Pd3Pb2Te2 (Pmmn): theory against experiment

Density: calculated: r2SCAN 9.58 g/cm³; r2SCAN+rVV10 9.93 g/cm³; PBE 9.46 g/cm³ | lab: 10.18 g/cm³ (pašavaite, calculated from X-ray cell)
Volume: calculated: r2SCAN+rVV10 23.62 Å³/atom; r2SCAN 24.49 Å³/atom; PBE 24.79 Å³/atom | lab: 23.04 Å³/atom (diffraction)